Computed values

Formula	Symmetry	System	Theory	Remark	Result	observed
SbPS$_4$	P$\bar{1}$	-	r²SCAN+rVV10	-	heat of formation -0.3 eV atom⁻¹	-
ScSbSe	P4/nmm	-	r2SCAN	-	heat of formation -1.2 eV atom⁻¹	-
Tb3Be2Ge4	C2/m	(001) surface	the study of adsorption in the RPA (on RPBE's orbitals and structures)	-	E$_{top}$ − E$_{other}$ for CO (RPA, most favorable other site) -0.10 eV	-
La$_2$O (lanthanum oxide)	P4/mmm	(001) facet	RPBE	-	energy of nitrogen adsorption with the revised Perdew–Burke–Ernzerhof (RPBE) functional -2.42 eV	-
B20 CoSi	P2$_1$3	temperature: 300, doping: 20	a constant relaxation time in r²SCAN	-	thermopower at 300 K for electron doping of 10²⁰ cm⁻³ within the constant scattering time approximation -1 μV/K; constant-relaxation-time thermoelectric power for 10²⁰ holes/cm³ at 300 K 21 μV/K	-
Sb2TeSe2	R3m	-	HSE06	-	theoretical E$_g$ 0.5 eV	-
FeCd3In8Sn4As16	I-4m2	-	a learned potential, harmonic, on a structure that the potential relaxed and DFT didn't	-	MLIP-predicted lowest ω$_{opt}$(Γ) (< 0 if imaginary) 44 cm^-1; highest Γ-point phonon frequency without LO-TO splitting (machine-learning potential) 250 cm^-1; lowest vibrational wavenumber among modes that double the unit cell (machine-learned force field, negative when imaginary) 32 cm^-1; wavenumber of the largest imaginary mode from a machine-learned force field (written as negative, 0 if absent) 0 cm^-1; highest phonon wavenumber calculated with a machine-learning force field 253 cm^-1; ⟨ω$_{ph}$⟩ (ML potential) 151 cm^-1	-
Ba$_3$SrTi$_4$O$_{12}$ (barium strontium titanium oxide)	I4mm	-	r²SCAN+rVV10, averaged at 300 K	-	⟨m$_h$*⟩ 1.55 m_e	-
NiGeSb	Pbca	H interstitial (H$_{i}$)	r2SCAN	-	binding energy of a single interstitial H atom -0.60 eV; relaxation volume of one H interstitial 3.5 Å^3; Δμ$_{tot}$ of the cell upon incorporation of a single H atom 0.00 μ_B	-
Cu$_2$InAlS$_4$ (copper indium aluminum sulfide)	I$\bar{4}$	-	the study of doping limits (r²SCAN, against HSE06's band edges)	-	n-type doping limit below the conduction band minimum 0.48 eV; E$_F$ − E$_V$ at the p-type doping limit -0.09 eV; higher of the two doping limits, each measured into the gap from its band edge 0.48 eV	-
La$_{17}$LuSc$_6$O$_{36}$ (lanthanum lutetium scandium oxide)	P1	(101) facet	r2SCAN	may be polar	surface energy per unit area 1.1 J m-2	-
cubic ZrSrO$_3$	Pm$\bar{3}$m	-	HSE06	-	theoretical minimum direct energy gap 5.27 eV; theoretical E$_g$^SOC 4.84 eV	-
Zn$_2$VO$_4$ (zinc vanadium oxide)	Imma	-	r2SCAN	-	incompressibility 182 GPa	-
Cr$_4$Sn$_3$CP$_8$O$_{32}$	Cm	-	r²SCAN+U	-	cell volume per atom 12 Å3/atom	-
V$_5$Te$_4$ (vanadium telluride)	C2/m	(20$\bar{1}$) facet	PET-MAD, on structures that it relaxed and DFT didn't	on (20−1), next to V	activation energy for dissociative chemisorption of H$_2$(g) (ML potential energies and geometries) 1.347 eV; MLIP activation barrier E$_a$ for dissociation of adsorbed H$_2$ at MLIP-optimized geometries 1.52 eV; transition-state energy for H$_2$ dissociation (MLIP energies and geometries) 1.35 eV; H$_2$ dissociation final-state energy E$_{FS}$ (adjacent fragments, ML potential energies and geometries) 1.02 eV	-
Fe$_5$Co$_4$Ge (iron cobalt germanide)	R$\bar{3}$m	(11$\bar{2}$0) facet	r2SCAN	-	surface energy per unit area 2.4 J m-2	-
Na$_6$GaAs$_3$ (sodium gallium arsenide)	P$\bar{1}$	(001) facet	r²SCAN+rVV10	-	surface energy per unit area 0.3 J m-2	-
CoOs3	P63/mmc	-	r2SCAN	-	net magnetization 0.0 μB per atom	-
Ag$_4$TeO$_5$	C2/c	neutral vacancy on the Ag sublattice (V$_{Ag}$), Ag-rich growth conditions	r2SCAN	-	defect formation energy 0.8 eV	-
Bi$_3$AgGe$_6$O$_{18}$	P1	-	r2SCAN	-	heat of formation -1.5 eV atom⁻¹	-
Ti4Sb3	I-43d	-	r2SCAN	-	incompressibility 109 GPa	-
ZrTa$_2$B$_4$ (zirconium tantalum boride)	Immm	(100) facet	r2SCAN	-	E$_{vac}$ − E$_F$ 4.0 eV	-
Th5GeS4	Immm	(010) surface	r2SCAN	-	surface energy per unit area 0.9 J m-2	-
β-MnO2	P42/mnm	-	B3LYP	-	cell volume per atom 9 Å3/atom	volume 9.25 Å³/atom (diffraction)